DFT results

Formula; Symmetry; System; Functional; Volume [Å³/atom]; measured
Cu₄HgS₅; No. 82; -; SevenNet-0 (machine-learned potential); 19.2; -
AgAsCu₂STe₃; No. 8; -; MACE-MPA-0 (machine-learned potential); 26.6; -
AuGaHg₂Te₄; No. 82; -; PBEsol; 32.0; -
Co₄PtRh₃; No. 25; -; PBEsol; 12.4; -
Mn4GaC2As; P-6m2; at 1.5 GPa; MACE-MPA-0 (machine-learned potential); 10.8; -
Ga₂MnNi; No. 123; -; WC; 12.4; -
AgGaNiSc; No. 164; -; PBEsol; 16.1; -
Co₃Fe₂Ni₂; No. 160; -; r²SCAN; 11.0; -
Cd₃GaIn₄Zr₈; No. 139; -; PBEsol; 20.6; -
Al₃Ni; No. 47; -0.8% (001) biaxial strain; EAM (force field); 13.8; -
Ag₂NbTi₃W₂; No. 25; at 3 GPa; HSE12; 16.5; -
AgB₂CuS₄; No. 82; -; HSE06; 15.1; -
BiN₂Sc₃; No. 194; -; PET-OMat-S (machine-learned potential); 15.7; -
CsScMnCl6; P312; -; HSE06; 32.8; -
C10H10Cl4N2Pt; C2/m; at 1.5 GPa; HSE06+D3(BJ); 10.7; C10H10Cl4N2Pt (C2/m) at ambient pressure: volume 11.74 Å³/atom (173 K, diffraction)
antiperovskite InNSc₃; No. 221; -; r²SCAN; 17.8; volume 17.60 Å³/atom (diffraction)